PBEsol predicts that W5Te8 (C2/m) (-1.5% uniaxial strain along [001]) has a density of states within about 0.4 eV of the Fermi energy of 0.544 states/eV per atom, an E_strain of 2.144 meV atom⁻¹ and a stress along the uniaxial loading direction (positive for tension) of -2.028 GPa.
MS-PBEl predicts that Al2Ga4Ca3 (C2/m, no. 12) has a density of states within about 0.2 eV of the Fermi energy of 0.390 states/eV per atom.
r2SCAN predicts that Hf4ZnGaN2 (P-6m2) has a density of states within about 0.2 eV of the Fermi energy of 0.292 states/eV per atom.
r2SCAN predicts that scheelite-type calcium molybdate (I41/a, no. 88) (2 GPa) has a V/N of 12.7 Å³/atom. In experiments on CaMoO4 (I41/a) at ambient pressure, the volume is 12.99 Å³/atom (298 K, diffraction).
HSE06 predicts that copper germanium telluride (Imm2, no. 44) ([001] axis strained uniaxially by +0.5%) has a density of states within about 0.2 eV of the Fermi energy of 0.069 states/eV per atom.
r²SCAN+D3(BJ) gives helium (Fm-3m, no. 225) (remark: doubtful: two programs disagree under rVV10) a me* of 2.13 m_0.
RPA@r²SCAN predicts that RhHfLiGe (F-43m, no. 216) (remark: doubtful: it includes the strain energy of another functional's geometry) has a ΔHf of -0.73 eV per atom.
PBEsol predicts that Y3ZrRh4 (P4/mmm) (+1% biaxial strain in the (001) plane) has a V/N of 19.1 Å³/atom.
r2SCAN gives SbTe2 (C2/m) (on the lattice of AsTe2) a theoretical energy band gap of 0.00 eV.
OFR2 predicts that AlTi5ZrAs2 (Amm2, no. 38) (constrained to the Hf5ZrAlAs2 lattice) has a density of states within about 0.2 eV of the Fermi energy of 0.518 states/eV per atom.
HSE06+D3 gives YSeCl (Pmmn) (on the lattice of YSCl) a theoretical energy band gap of 3.03 eV.
r2SCAN gives V2IrCo (R-3m) (remark: not the ground state; doubtful) a ΔHf of -0.28 eV per atom.
PBEsol gives ordered YNi4Si0.5Ge0.5 (Immm, no. 71) (+1% isotropic strain within the (001) plane) a V/N of 13.5 Å³/atom.
r2SCAN predicts that Nb2FeCa3O9 (P-3m1, no. 164) has a V/N of 12.4 Å³/atom.
SOGGA11 gives manganese diboride (P6/mmm, no. 191) a density of states within about 0.4 eV of the Fermi energy of 0.309 states/eV per atom, a highest spin moment of any atom of 2.471 Bohr magnetons, a magneto-crystalline anisotropy energy per atom (positive values indicate an easy axis) of -0.015 meV atom⁻¹, a magnetocrystalline anisotropy constant K (K > 0 for an easy axis) of -0.304 MJ/m³ and an orbital part of the moment on the most strongly magnetic element of 0.007 Bohr magnetons. When it is measured, the ordered moment is 2.6 μB (powder, for Mn, neutron diffraction).
r²SCAN+D3(BJ) predicts that C13H9NSe (P212121, no. 19) has a V/N of 10.5 Å³/atom. Experimentally, it has a volume of 10.91 Å³/atom (163 K, diffraction).
PET-MAD-S 1.6 (machine-learned potential) predicts that ordered Al0.8Ga0.2P (I-4, no. 82) has a lowest Γ-point phonon frequency excluding acoustic modes (imaginary reported as negative) of 137.7 cm^-1.
r2SCAN predicts that AlY2Si (Amm2, no. 38) has a K0 of 79 GPa.
MS2 predicts that SnS (Pm-3m) has a V/N of 21.3 Å³/atom. In the lab, SnS (Pnma) shows a volume of 24.54 Å³/atom (diffraction).
BLYP gives Ge3Si4C3 (R3m) a density of states within about 0.2 eV of the Fermi energy of 0.191 states/eV per atom.
r2SCAN gives ScAl2P6 (P6/mmm) a density ρ of 2.761 g/cm^3, an average nearest-neighbor distance of 2.498 angstrom, a length of lattice vector a of 7.703 angstrom, a lattice parameter c of 3.333 angstrom and a mean distance d_avg of the 3 nearest atoms from the P site of 2.395 angstrom.
r²SCAN+rVV10 gives CdPb2Cl6 (P-31m, no. 162) a reciprocal of the direction-averaged inverse hole effective mass of 1.001 m_0.
r2SCAN gives Ga3In3PAs5 (R3, no. 146) ([0001] axis strained uniaxially by -0.5%) a V/N of 25.0 Å³/atom.
MACE-MPA-0 (machine-learned potential) predicts that NiPdRb2H6 (P-3m1, no. 164) has a ΔHf of -0.25 eV per atom.
PET-OMat-S (machine-learned potential) gives Nb3HfO6 (R-3, no. 148) a V/N of 14.4 Å³/atom.
PBEsol predicts that Mn3TaHf2 (R-3m, no. 166) has a theoretical energy band gap of 0.00 eV.
PBEsol gives ZrCu4Al8 (I4/mmm) an elastic stiffness c33 of 222.1 GPa, an elastic stiffness c44 of 54.63 GPa, a ν_VRH of 0.276, a longitudinal sound velocity vl (polycrystalline) of 6.435 km/s, a polycrystalline transverse sound velocity of 3.583 km/s and a Debye temperature ΘD from the average sound velocity of 488.0 K.
PET-OMat-S (machine-learned potential) predicts that Fe2RhIr5Zr8 (Cm, no. 8) has a lowest Γ-point phonon frequency excluding acoustic modes (imaginary reported as negative) of 49.74 cm^-1.
HSE06 gives HfLaSbO6 (P312, no. 149) a theoretical Eg^dir of 5.269 eV.
rVV10 predicts that C30H12O4 (P-1, no. 2) has a length of lattice vector a of 8.929 angstrom, a unit-cell edge length b of 9.379 angstrom, a lattice parameter c of 11.89 angstrom, a density ρ of 1.658 g/cm^3, an average nearest-neighbor distance of 1.222 angstrom and a shortest C nearest-neighbour distance of 1.083 angstrom. Measurements on it find a = 8.91, b = 9.404, c = 11.968 Å (single crystal, 100 K, synchrotron single-crystal X-ray diffraction, on the paper's own axes).
r2SCAN predicts that MnLiKCl6 (P312, no. 149) has a highest spin moment of any atom of 2.995 Bohr magnetons.
r2SCAN predicts that scheelite-type lutetium orthovanadate (I41/a, no. 88) ([100] axis strained uniaxially by +0.8%) has an E_strain of 0.311 meV atom⁻¹ and a stress along the uniaxial loading direction (positive for tension) of 1.363 GPa.